{"compound": "rhombohedral TlSnI3", "space_group": "R-3", "method": "r²SCAN0", "calculated smallest direct gap [eV]": 3.396}
{"compound": "Cs3Bi2Br9 perovskite", "method": "r²SCAN", "calculated smallest direct gap [eV]": 2.884, "lab value": "optical gap = 2.84 eV (at the exciton peak, at room temperature, by spectroscopic ellipsometry, on a single crystal)"}
{"compound": "SrLaAuSTe2", "space_group": "Cmcm", "method": "HLE17", "calculated smallest direct gap [eV]": 0.877}
{"compound": "α-SeO2", "system": "under biaxial strain of -3% in the (001) plane, other dimensions fixed", "method": "HSE06+D3(BJ)", "calculated smallest direct gap [eV]": 5.351, "energy relative to the unstrained cell [meV/atom]": 5.818, "mean in-plane stress, positive in tension [GPa]": -2.421}
{"compound": "BSe", "space_group": "R3m", "method": "GW (G0W0 from r²SCAN)", "calculated smallest direct gap [eV]": 4.231}
{"compound": "orthorhombic In2Al2As3Sb", "space_group": "Pmm2", "method": "GW (G0W0 from r²SCAN)", "calculated smallest direct gap [eV]": 1.182}
{"compound": "Mg2SSe", "space_group": "R-3m", "method": "MN15", "calculated smallest direct gap [eV]": 5.540}
{"compound": "double perovskite Ba2CdTeO6", "method": "HSE", "calculated smallest direct gap [eV]": 2.927, "lab value": "Ba2CdTeO6 (I4/m): band gap = 3.3 eV (powder, diffuse reflectance)"}